| compound | space group | case | theory | remark | result | expt. |
|---|---|---|---|---|---|---|
| AlCr8In | P-1, no. 2 | - | HSE06 hybrid DFT | not the ground state; doubtful | electronic DOS in a window of about ±0.4 eV centered on the Fermi energy 0.424 states/eV per atom; VRH shear modulus G 133.9 GPa; Hill-averaged Young's modulus 334.9 GPa; largest normal-mode wavenumber at the simulation cell's Brillouin-zone center 380.2 cm-1; ν_VRH 0.251; speed of sound (longitudinal, polycrystalline) 7.301 km/s | - |
| InSn | P4/mmm | -2% uniaxial strain along [100] | HSE06 hybrid DFT | - | calculated band gap 0.00 eV | unstrained InSn (phase not stated): band gap = 0 eV (a metal, no gap) |
| rock-salt BrNa | Fm-3m, no. 225 | -1% uniaxial strain along [110] | PET-OMAD-S+D3(BJ) (machine-learned potential) | - | strain energy 0.234 meV per atom; uniaxial stress (tension positive) -0.307 GPa | - |
| Li2N2Sn | P-3m1, no. 164 | - | PET-OMat-S+D3(BJ) (machine-learned potential) | - | V/N 9.9 Å³ per atom | - |
| BaInFeF6 | P3m1 | - | PBE0 | - | min. optical phonon freq. at Γ (imag. as negative) -26.79 cm-1 | - |
| B11 AgTi | P4/nmm, no. 129 | +3.6% shear strain between [100] and [001] | HSE06 hybrid DFT | - | calculated band gap 0.00 eV | - |
| AlCoRuTa | P4mm, no. 99 | - | r2SCAN meta-GGA | - | electronic DOS in a window of about ±0.2 eV centered on the Fermi energy 0.503 states/eV per atom; avg. Fermi velocity vF 3.151 10⁵ m/s; direction-averaged Drude plasma frequency 3.590 eV; unscreened plasma energy in the basal plane 4.216 eV; orientation-averaged ρλ product 15.08 10⁻¹⁶ Ω m²; basal-plane resistivity scaling figure of merit (ρ0λ) 10.93 10⁻¹⁶ Ω m² | - |
| B-Ta2O5 | C2/c | at 9 GPa | optB86b-vdW | - | calculated Eg (direct) 3.569 eV | Ta2O5 (Amm2) at ambient pressure: band gap = 4.0 eV (powder, diffuse reflectance) |
| CsKLi4Rb2Te4 | I4mm, no. 107 | - | r2SCAN meta-GGA | - | ρ 3.712 g cm⁻³; nearest-neighbor distance averaged over all atoms 3.139 Å; lattice parameter a 7.010 Å; unit-cell edge length c 16.04 Å; avg. distance from Cs to its 14 NNs 3.962 Å; avg. distance from K to its 14 NNs 3.901 Å | - |
| AlCa2Mg3 | R-3m, no. 166 | - | r²SCAN+D4 | - | electronic DOS in a window of about ±0.2 eV centered on the Fermi energy 0.575 states/eV per atom | - |
| AlCaSi | I41md, no. 109 | - | DFT (PBEsol) | - | c33 158.6 GPa; c44 42.96 GPa; direction-averaged Drude plasma frequency 3.954 eV; unscreened plasma energy in the basal plane 4.114 eV; Drude ħω_p (c-axis component) 3.612 eV; orientation-averaged ρλ product 18.70 10⁻¹⁶ Ω m² | - |
| Cu2Al2SeSTe2 | C2 | -1.5% uniaxial strain along [010] | r2SCAN meta-GGA | - | d_max from Te to its first coordination shell 2.596 Å; average Poisson strain 0.544 % | - |
| MgCdZn2O4 | R3m | - | MACE-MPA-0 (machine-learned potential) | - | V/N 13.4 Å³ per atom | - |
| CaClMgSb | R-3m, no. 166 | on the lattice of CaMgAsCl | r²SCAN+D3(BJ) | - | min. optical phonon freq. at Γ (imag. as negative) 74.10 cm-1 | - |
| Mg3O4Zn | Cmmm, no. 65 | -2% biaxial strain in the (001) plane | PET-MAD-S 1.6 (machine-learned potential) | - | V/N 9.1 Å³ per atom | - |
| MgZnCdSe3 | P1 | - | r2SCAN meta-GGA | - | vt (polycrystal) 2.054 km/s; Debye characteristic temperature from elastic data 232.3 K | - |